1. Lu2CoB6 [Pbam, no. 55]: r2SCAN meta-GGA V/N 9.8 Å3/atom [lab value: volume 9.87 Å³/atom (diffraction)]
2. LaPtAu2 [C2/c, no. 15]: r2SCAN meta-GGA V/N 21.6 Å3/atom
3. Sc2CuAg [P4/mmm]: r2SCAN meta-GGA V/N 18.4 Å3/atom
4. Cu3PtO6 [R3, no. 146]: r2SCAN meta-GGA V/N 10.0 Å3/atom
5. FeVO4 [Pnc2]: r²SCAN+U V/N 10.1 Å3/atom [lab value: FeVO4 (Cmcm): volume 11.86 Å³/atom (diffraction)]
6. KZnPuO5 [C2/c, no. 15]: r2SCAN meta-GGA V/N 15.6 Å3/atom
7. Ru2AuGa3 [P4/mmm, no. 123]: r2SCAN meta-GGA V/N 14.4 Å3/atom
8. YAu3Zn2 [P63/mmc]: r2SCAN meta-GGA V/N 18.5 Å3/atom
9. Tl4TeSe2 [Cmcm, no. 63]: r²SCAN+rVV10 V/N 32.5 Å3/atom
10. Li8CuN3 [C2/m, no. 12]: r2SCAN meta-GGA V/N 10.7 Å3/atom
11. Y2Pd4AlSn3 [P-4m2, no. 115]: r2SCAN meta-GGA V/N 20.8 Å3/atom
12. Cr5P3 [I4/mcm, no. 140]: r2SCAN meta-GGA V/N 12.1 Å3/atom
13. Ca2MnO3 [I4/mmm]: r²SCAN+U V/N 12.8 Å3/atom
14. Mg6Ir3Zn [C2/m, no. 12]: r2SCAN meta-GGA V/N 17.5 Å3/atom
15. Co4Cu [I4/m, no. 87]: r2SCAN meta-GGA V/N 10.9 Å3/atom
16. C8H5LiO4 [P2_1/c, no. 14]: r²SCAN+rVV10 V/N 9.2 Å3/atom
17. Sr2Ni3Ge2 [Pmma]: r2SCAN meta-GGA V/N 19.6 Å3/atom
18. TlAsF4 [C2]: r2SCAN meta-GGA V/N 18.7 Å3/atom
19. Tl2SnClF5 [I4mm, no. 107]: r²SCAN+rVV10 V/N 19.0 Å3/atom
20. C13H14MnNO3 [C2]: r²SCAN+rVV10 V/N 9.1 Å3/atom
21. LaAgSi [P6_3/mmc, no. 194]: r2SCAN meta-GGA V/N 23.7 Å3/atom
22. GeS [I4/m]: r²SCAN+rVV10 V/N 24.6 Å3/atom [lab value: GeS (Pnma): volume 20.48 Å³/atom (diffraction)]
23. TaNi2Te2Se [P2_1/m, no. 11]: r²SCAN+rVV10 V/N 21.6 Å3/atom
24. Ca2FeRhSn4 [Amm2, no. 38]: r2SCAN meta-GGA V/N 22.5 Å3/atom
25. KMg3Pd(AsO4)3 [C2/c]: r2SCAN meta-GGA V/N 12.2 Å3/atom
26. ZrRu6P4 [P-6m2, no. 187]: r2SCAN meta-GGA V/N 13.7 Å3/atom
27. LaMnO4 [P2_1/c, no. 14]: r²SCAN+U V/N 13.7 Å3/atom
28. Ba3CeMnS6 [R-3c, no. 167]: r²SCAN+rVV10 V/N 26.0 Å3/atom
29. TiPt3Al2 [Pmmm]: r2SCAN meta-GGA V/N 14.8 Å3/atom
30. SrZnBe2F8 [C2/m, no. 12]: r2SCAN meta-GGA V/N 12.5 Å3/atom
31. Y2Sc4S9 [P-3c1, no. 165]: r2SCAN meta-GGA V/N 22.5 Å3/atom
32. Zr3FeGe2 [Pnma]: r2SCAN meta-GGA V/N 18.6 Å3/atom